- krypton (Kr) (P6$_{3}$/mmc, #194), at 2 GPa: HSE06+D3 cell length a 3.776 Å, cell length c 6.169 Å, crystal density 3.654 g cm⁻³, average distance from each atom to its closest neighbor 3.776 Å, shortest bond length from Kr to its first coordination sphere 3.776 Å, maximum distance from Kr to its first-shell neighbors 3.777 Å [lab value: Kr (P63/mmc): a = 4 Å (film, 26 K); Kr (fcc, Fm-3m) at ambient pressure: density 2.826 g/cm³ (solid)]
- NiAs-type PtSn: r²SCAN (remark: without LO-TO splitting) ω$_{max}$(Γ) 187 cm⁻¹
- La$_{2}$Ni$_{3}$P$_{4}$ (P-4m2, #115): LDA N(E) within ~0.2 eV of E$_{F}$ 0.389 states/eV per atom
- Zr2CSn (R-3m), on the lattice of Ti2CSn: vdW-DF2 theoretical energy band gap 0.00 eV
- K$_{2}$CdSiSe$_{4}$ (I-42m, #121): PET-OMAD-S (machine-learned potential) (remark: without LO-TO splitting) ω$_{max}$(Γ) 425 cm⁻¹
- zinc(II) selenide (ZnSe) (P3m1, #156), +3% biaxial strain in the (0001) plane, other dimensions held: r²SCAN average distance from each atom to its closest neighbor 2.484 Å, shortest bond length from Se to its first coordination sphere 2.481 Å, maximum distance from Se to its first-shell neighbors 2.511 Å
- carbon subsulfide (C$_{3}$S$_{2}$) (Cmce, #64), at 2 GPa: HSE06+D3 theoretical minimum direct band gap 2.288 eV
- ordered Hg$_{0.2}$Zn$_{0.8}$S$_{0.8}$Te$_{0.2}$ (R3m, #160): PET-MAD-S 1.6+D3(BJ) (machine-learned potential) bulk modulus K 66 GPa